Computed values

Ba2HfO4 (space group I4/mmm) was studied in r2SCAN meta-GGA, where its electronic permittivity equals 4.07, its lowest optical vibration at Γ equals 86 cm⁻¹ and its highest vibration at Γ, with the longitudinal shift equals 640 cm⁻¹.

Within r2SCAN meta-GGA, RhSiSe (space group No. 14) is found to have a shear modulus of 79 GPa and a Young's modulus of 200 GPa.

Within r2SCAN+rVV10, LaYO2(CN2) (space group P21/m) is found to have a volume of 15.1 Å³/atom.

Within r2SCAN meta-GGA, Zr2TaC2Sb2 (space group No. 166) is found to have a density of 7.95 g/cm³, an energy above competing phases of 86 meV/atom, a cohesive energy of 6.34 eV/atom and a states at Fermi level of 0.42 per eV per atom.

Within DFT (PBEsol), Mg2Cu3Be (space group No. 194) is found to have a volume of 13.2 Å³/atom.

GaSiTe (space group No. 166) was studied in r2SCAN+D4, where its shear modulus equals 20 GPa and its Young's modulus equals 51 GPa.

Within r2SCAN+rVV10, CaMg2Mn2(CN2)5 (space group No. 12) is found to have a mean electron effective mass of 1.73 m_e.

Within r2SCAN meta-GGA, Al35O3N33 (space group No. 156) is found to have a net magnetic moment of 0.00 μB/atom.

Cu2AuO4 (space group C2/c) was studied in r2SCAN+U+rVV10, where its net magnetic moment equals 0.00 μB/atom.

Within r2SCAN meta-GGA, Si3O6S (space group No. 4) is found to have a bulk modulus of 24 GPa.

Pb3CdRu4O14 (space group No. 5) was studied in r2SCAN meta-GGA, where its net magnetic moment equals 0.00 μB/atom.

the LuNi4As2(211) surface (space group No. 136) (spin-restricted) was studied in r2SCAN meta-GGA, where its work function equals 4.38 eV.

Ba4Al6O13 (space group No. 155) was studied in r2SCAN meta-GGA, where its elongation of the equilibrium shape equals 1, its flatness of the equilibrium shape equals 1.85, its share of the equilibrium shape on its main form of face equals 48 %, its mean surface energy of the equilibrium shape equals 0.89 J/m², its formation energy of a 5 nm particle equals -3.146 eV per atom and its sphericity of the equilibrium shape equals 0.82.

Within r2SCAN meta-GGA, Cs2Zr7Ta2C6Bi4 (space group No. 2) is found to have a formation energy of -0.74 eV/atom.

Within HSE06 hybrid DFT, AcBiAl2O6 (space group No. 44) is found to have a formation energy of -2.74 eV/atom.

Within r2SCAN+rVV10, ordered AcTe0.5Se0.5 (space group No. 227) is found to have a surface energy of the lowest termination of the easiest face of 0.64 J/m² and a work function of the lowest termination of the easiest face of 2.41 eV.

Within r2SCAN+rVV10, NbTe4 (space group P4/ncc) is found to have a bulk modulus of 42 GPa.

Measurements on SnSb2Te4 (R-3m) find a volume of 31.94 Å³/atom (diffraction). Within r2SCAN+rVV10, SnSb2Te4 (space group R-3m) is found to have a volume of 32.5 Å³/atom.

Within r2SCAN meta-GGA, Hf16Ni31InAl16 (space group No. 217) is found to have a net magnetic moment of 0.00 μB/atom.

Within HSE06 hybrid DFT, Sr4WO7 (space group P21) is found to have a volume of 15.6 Å³/atom.

the NdNiAl(101) surface (space group No. 62) was studied in RPBE, where its adsorption energy of whole N2 in RPBE equals -0.69 eV.

Hf13Ta3N16 (space group Pm-3m) was studied in r2SCAN meta-GGA, where its density equals 14.05 g/cm³, its cohesive energy equals 7.44 eV/atom and its states at Fermi level equals 0.291 per eV per atom.

Within r2SCAN meta-GGA, PtGaSi (space group No. 129) is found to have a shear modulus of 21 GPa and a Young's modulus of 60 GPa.

LaVO4 (lanthanum vanadate) (space group No. 88) was studied in r2SCAN meta-GGA, where its formation energy equals -3.27 eV/atom.

the Nb5Ge3B(001) surface (space group No. 140) was studied in r2SCAN meta-GGA (remark: perhaps lowered by a distortion), where its surface energy equals 1.87 J/m2.

Within r2SCAN+rVV10, alpha-magnesium is found to have a net magnetic moment of 0.00 μB/atom.

MgUHf22O24N16 (space group No. 6) was studied in r2SCANh, where its theoretical band gap equals 2.94 eV.

Within r2SCAN meta-GGA, Tb2MoSi2 (space group No. 12) is found to have a shear modulus of 58 GPa and a Young's modulus of 146 GPa.

Within G₀W₀@r2SCAN, Ti12GeW2O32 (space group No. 69) is found to have a theoretical band gap by G0W0 of 3.52 eV.

Within r2SCAN meta-GGA, W5Mo4Re3Si24 (space group C2/m) is found to have a volume of 13.3 Å³/atom.

ordered CuIn0.5Ga0.5Te2 (space group No. 121) was studied in HSEsol, where its formation energy equals -0.40 eV/atom.

Within r2SCAN meta-GGA, the ThIr2As(010) surface (space group No. 63) is found to have an adsorption energy of whole CH4 in r2SCAN of -0.18 eV.